Simulation summary

Zr2CN (P4/mmm, No. 123), (001)-plane biaxial strain: -1.2%
functional: DFT (PBE)
lattice strain perpendicular to the (001) planes: 0.534 %

GeBi2Te4, two-dimensional (2D) nanosheet, biaxially strained in plane by -1%
functional: HSEsol
remark: doubtful
ionization potential: 5.40 eV

Ca3AsPO7 (I4mm, No. 107)
functional: BLYP
N(E) within ~0.4 eV of EF: 0.101 states/eV per atom

Ni3Ga2Sb2 (C2/m, No. 12)
functional: r2SCAN meta-GGA
N(E) within ~0.2 eV of EF: 0.442 states/eV per atom

tetragonal Ruddlesden-Popper Sr3Hf2O7 (I4/mmm)
functional: DFT (PBE)
volume per atom: 15.0 Å³ per atom

diaspore (HAlO2) (Pnma)
functional: DFT (PBEsol)
remark: without LO-TO splitting
highest phonon wavenumber at q = 0 (without LO–TO splitting): 2594 1/cm
expt.: HAlO2 (boehmite, orthorhombic, Cmc21): highest zone-centre phonon 3290 cm⁻¹ (powder, 300 K, FTIR)

GeSiO4 (C2, No. 5)
functional: HSE06@PBE
calculated direct band gap: 5.916 eV

tetragonal barium metatitanate, cell parameters taken from PbTiO3
functional: GW (G0W0@PBE)
calculated band gap Eg: 3.58 eV
expt.: unstrained BaTiO3 (tetragonal, P4mm): band gap 3.3 eV

HfZrSn2O8 (I-4, No. 82)
functional: DFT (PBEsol)
conduction-band effective mass: 0.42 m0

anatase titanium(IV) oxide (I41/amd, No. 141)
functional: rSCAN
ΔE relative to the rutile structure: -9.07 meV/atom

LiCuAl2 (Fm-3m, No. 225), cell parameters taken from LiPdAl2
functional: PET-OMAD-S (machine-learned potential)
remark: without LO-TO splitting
highest phonon wavenumber at q = 0 (without LO–TO splitting): 399 1/cm

Li2SrNb2O7 (I4/mmm, No. 139), +1% [001] uniaxial strain
functional: SevenNet-l3i5 (machine-learned potential)
ΔE vs. the undeformed cell: 0.285 meV/atom
σ_uniaxial (tensile > 0): 0.744 GPa